Simulation summary

With r²SCAN+DMFT at 600 K, paramagnetic, we obtain for Be2V(PO4)2 (P2_1/c) a maximum instantaneous local moment along a single axis (DMFT) of 3.01 μ_B, a max. long-lived local moment mz (DMFT, PM phase) of 3.00 μ_B and a PM-phase electronic gap within DMFT of 3.9 eV.
With PBEsol+DMFT at 600 K, paramagnetic, we obtain for copper metasilicate (Cmc2_1) a maximum instantaneous local moment along a single axis (DMFT) of 0.94 μ_B and a max. long-lived local moment mz (DMFT, PM phase) of 0.87 μ_B.
When Ni2Mo3O8 (P63mc) is measured, the band gap is 1.7 eV (polar hexagonal A2Mo3O8 (kamiokite type), single crystal, optical transmittance). With r²SCAN+DMFT at 600 K, paramagnetic, we obtain for Ni2Mo3O8 (P6_3mc) a maximum instantaneous local moment along a single axis (DMFT) of 1.94 μ_B, a max. long-lived local moment mz (DMFT, PM phase) of 1.91 μ_B and a PM-phase electronic gap within DMFT of 1.7 eV.
With r²SCAN+DMFT at 600 K, paramagnetic, we obtain for V2B2O5 (Pna2_1) a maximum instantaneous local moment along a single axis (DMFT) of 2.98 μ_B, a max. long-lived local moment mz (DMFT, PM phase) of 2.91 μ_B and a PM-phase electronic gap within DMFT of 3.0 eV.